Compound, Symmetry, measured, Functional, Remark, Maximum zone-center phonon frequency (no LO-TO splitting) [1/cm]
CsCl-type cesium bromide, "Pm-3m, #221", highest zone-centre phonon 76.39 cm⁻¹ (measured phonon dispersion), LDA, without LO-TO splitting, 84